DFT results

Formula & Symmetry & System & Method & Remark & Result & measured \\
\hline
BaSrZrTiO6 & Pmm2 & +4.5% biaxial strain in the (001) plane & PBE+U & doubtful: the result may have an error that comes from the set-up or the analysis & CBM effective mass 1.17 m_e & - \\
Pb3ZrTi2O9 & Pmm2 & -0.75% uniaxial strain along [100] & PBEsol & - & average volume per atom 13.3 Å^3/atom & - \\
Ga4SeS3 & - & sheet, +0.8% uniaxial strain in its plane, at right angles to a shortest lattice vector & r²SCAN & - & calculated Eg 2.64 eV & - \\
K2FeF5 & C2/m & - & r²SCAN & - & maximum spin magnetic moment on a single atom 4.250 μ_B & K2FeF5 (Pna21): ordered moment = 3 μB (for Fe, neutron diffraction) \\
ErSbO4 & I-4m2 & - & PBEsol & - & calculated Eg 0.00 eV & - \\
Li2SiO3 & Cmc21 & - & r2SCAN+rVV10 & - & E_form -2.77 eV per atom & formation enthalpy = -1648.1 kJ/mol (298 K) \\
HfZrNi6 & P-6m2 & - & MACE-MPA-0 (machine-learned potential) & - & E_form -0.48 eV per atom & - \\
HfPtSe4 & P21/m & - & HSE06 & - & calculated smallest direct gap 1.174 eV & - \\
Zr3Cu4Ge2 & P-62m & - & PBE & - & electronic DOS in a window of about ±0.2 eV centered on the Fermi energy 0.364 states/eV per atom & - \\
GeSi3 & P-4m2 & +2.4% biaxial strain in the (100) plane & PBEsol & without LO-TO splitting & ω_max(Γ) 474 cm^-1 & Si0.75Ge0.25 (diamond-type random alloy, Fd-3m): highest zone-centre phonon = 502 cm⁻¹ (film, 300 K, Raman scattering) \\
Sr2InVS6 & Pmm2 & - & r²SCAN & - & E_form -1.37 eV per atom & - \\
LaYLu2O6 & P4/mmm & - & PBEsol & - & CBM effective mass 0.70 m_e & - \\
W3MoS6Se2 & Imm2 & +1% biaxial strain in the (010) plane & LDA & - & harmonic average of the effective mass of holes over crystal directions 0.647 m_e; strain-induced change in total energy 3.223 meV per atom; avg. in-plane stress (+ = tension) 2.852 GPa & - \\
Zn2AsI & R3m & - & vdW-DF-C09 & - & average volume per atom 26.1 Å^3/atom & - \\
Al2AsP & P-4m2 & +1.5% uniaxial strain along [001] & PBE & - & calculated smallest direct gap 1.468 eV & - \\
CaF2 & Fm-3m & +2% biaxial strain in the (001) plane, other dimensions held & HSE06@PBE & - & calculated Eg 8.90 eV & unstrained CaF2 (Fm-3m): band gap = 12.0 eV (298 K) \\
NiPdSi & F-43m & on the lattice of PtPdSi & PET-OMat-S (machine-learned potential) & without LO-TO splitting & ω_max(Γ) 274 cm^-1 & - \\
Pb3ZnSe4 & R-3m & - & PET-MAD-S 1.6 (machine-learned potential) & without LO-TO splitting & ω_max(Γ) 171 cm^-1 & - \\
Rh5B4 & P63/mmc & at 6 GPa & PBEsol & - & electronic DOS in a window of about ±0.4 eV centered on the Fermi energy 0.320 states/eV per atom & - \\
BaSrZr2O6 & Fm-3m & - & PET-OMat-S (machine-learned potential) & - & incompressibility 150 GPa & - \\
K4ZnP2 & R-3m & +3% shear strain between [0001] and [1-100] & r²SCAN & doubtful & harmonic average of the effective mass of holes over crystal directions 2.684 m_e & - \\
InGa3N4 & Pm & -2% uniaxial strain along [010] & GFN1-xTB (tight binding) & - & average volume per atom 13.8 Å^3/atom & - \\
14H-SiC & P3m1 & +1.6% biaxial strain in the (0001) plane & PBEsol & - & a 3.134 Å; unit-cell edge length c 35.19 Å; D_calc 3.115 g/cm^3; nearest-neighbor distance averaged over all atoms 1.896 Å; minimum first-shell distance around Si 1.894 Å; first-shell Si bond distance (max.) 1.913 Å & unstrained SiC (P3m1): a = 3.08, c = 35.277 Å (diffraction); unstrained SiC (phase not stated): density = 3.2 g/cm³ (fibre) \\
Pr2CdTiO6 & Fm-3m & on the lattice of Pr2CoTiO6 & PBEsol+U & doubtful: the run may have ended in a false, metastable or unconverged electronic or spin state & DOS at EF 3.060 states/eV per atom; spin polarization ratio near the Fermi energy -1.21 %; maximum spin magnetic moment on a single atom 0.865 μ_B & - \\
Rb2Cs2PI & R-3m & - & PBE & - & elastic constant C44 4.00 GPa; Hill-averaged Poisson ratio 0.304; polycrystalline longitudinal sound velocity 2.014 km s⁻¹; polycrystalline shear wave velocity 1.070 km s⁻¹; ΘD (elastic) 92.95 K & - \\
GaAl2N3 & Immm & - & PBE+D3(BJ) & - & harmonic average of the effective mass of holes over crystal directions 0.720 m_e & - \\
TiTaW2 & Pmmm & - & PBEsol & - & a 3.162 Å; unit-cell parameter b 4.474 Å; unit-cell edge length c 4.533 Å; D_calc 15.44 g/cm^3; nearest-neighbor distance averaged over all atoms 2.740 Å & - \\
Cd2Zn3S4Se & R3m & at 1 GPa & Stillinger-Weber (force field) & - & average volume per atom 22.1 Å^3/atom & - \\
TlInSe3 & R3m & - & PBE+D3(BJ) & - & calculated Eg 0.00 eV & - \\
TaCuS2 & P63mc & +3% biaxial strain in the (0001) plane & PBE & doubtful & electronic DOS in a window of about ±0.2 eV centered on the Fermi energy 0.039 states/eV per atom & - \\
TiReS3Se & P3m1 & - & PBE+D3(BJ) & doubtful & electronic DOS in a window of about ±0.4 eV centered on the Fermi energy 0.545 states/eV per atom; spin polarization ratio near the Fermi energy 14.26 % & - \\
Ca4In2Mn2O11 & P4/mmm & - & PBEsol & not the ground state & magnetization M 0.32 μ_B/atom & - \\